First-principles data

Within optPBE-vdW, SnHfMoSe6 [#156] is found to have an electronic density of states near the Fermi level (within about 0.2 eV) of 0.238 states/eV per atom.
C14H24N2NiO15P4 [C2/c] (+2% biaxial strain in the (001) plane, other dimensions held) was studied in HSE06 hybrid DFT, where its net magnetization equals 0.0 Bohr magnetons per atom.
Within HSE06 hybrid DFT, Mg3Cd2HgTe6 [#8] ([100] axis strained uniaxially by +1.5%) is found to have a longest Te bond length in the first coordination shell of 2.857 Å and a mean lateral strain ε_lat of -0.501 %.
RuNi6Cu [#123] was studied in PBEsol+SOC, where its calculated band-gap energy equals 0.0 eV.
MgHg2Hf3Ti3Ag3 [#35] (+1% [010] uniaxial strain, lateral dimensions fixed) was studied in HSE06 hybrid DFT, where its electronic density of states near the Fermi level (within about 0.4 eV) equals 0.356 states/eV per atom.
Within DFT-LDA, Ga2BPAs2 [#44] ((001) in-plane biaxial strain of +3%, no out-of-plane cell relaxation) is found to have a calculated direct band gap of 0.628 eV.
Within DFT (PBEsol), La4Au3Zn [#25] is found to have a bulk modulus K of 65 GPa.
Within DFT-LDA, Cu2Ge [#189] is found to have a formation energy from the elements of 0.2 eV/atom.
BaAu3Ni2 [#191] was studied in DFT-LDA, where its electronic density of states near the Fermi level (within about 0.2 eV) equals 0.608 states/eV per atom.
CSe2 [#62] was studied in BEEF-vdW, where its formation energy from the elements equals 0.5 eV/atom.
delafossite CuAlO2 [#166] (+3% [1-100] uniaxial strain, lateral dimensions fixed) was studied in DFT (PBEsol), where its calculated direct band gap equals 2.481 eV.
Experiment gives In2Te3 (F-43m) a formation enthalpy of -47 kcal/mol, or -0.408 eV/atom (298 K). In2Te3 [Imm2] was studied in PET-MAD-S 1.6 (machine-learned potential) (remark: doubtful: it includes the strain energy of another functional's geometry), where its formation energy from the elements equals -0.5 eV/atom.
Within r2SCAN meta-GGA, ScZr5 [#8] (under 0.5 GPa pressure) is found to have an atomic volume of 23 Å3/atom.
Ga4AlBN4Sb2 [#8] was studied in vdW-DF3-opt1, where its electronic density of states near the Fermi level (within about 0.4 eV) equals 0.166 states/eV per atom.
BaIn2O4 [#139] was studied in SCAN (remark: doubtful: it includes the strain energy of another functional's geometry), where its formation energy from the elements equals -2.0 eV/atom.
Experimentally, Na4NpO5 (I4/m) has a volume of 13.10 Å³/atom (298 K, diffraction). Within DFT (PBEsol), Na4NpO5 [#87] is found to have an atomic volume of 13 Å3/atom.
Within rVV10, C2H8ZnN2O4Te2 [P21/c] (at 8 GPa) (remark: doubtful) is found to have an orientationally averaged effective hole mass (harmonic average) of 0.850 m_e.
Within r²SCAN+rVV10, NbSnPtS6 [#156] is found to have an atomic volume of 21 Å3/atom.
Within MS2, InSbS2 [#12] (remark: doubtful: it includes the strain energy of another functional's geometry) is found to have a formation energy from the elements of -0.4 eV/atom.
Within PET-OMat-S (machine-learned potential), Cr4TlGa [#129] (remark: doubtful: it relaxed to a cell whose proportions differ from the given one's by over 8%) is found to have an atomic volume of 15 Å3/atom.
Within HSE06 hybrid DFT, FeCo9Pd2 [P3m1] (on the lattice of FeCo9Ni2) (remark: doubtful: the cell isn't fully relaxed) is found to have an electronic density of states near the Fermi level (within about 0.4 eV) of 0.392 states/eV per atom, a spin polarization near the Fermi level of -43.89 % and a largest single-site spin moment (m_max) of 3.162 μ_B.
Within DFT-LDA, In2AlP3 [#12] ((001) in-plane biaxial strain of +0.75%) is found to have an electronic density of states near the Fermi level (within about 0.2 eV) of 0.323 states/eV per atom.
Within r²SCAN+D3(BJ), PbRuO3 [#11] (under 4 GPa pressure) is found to have a calculated direct band gap of 0.486 eV.
Within vdW-DF2, CuAl4Sb4Te [#8] is found to have an electronic density of states near the Fermi level (within about 0.2 eV) of 0.325 states/eV per atom.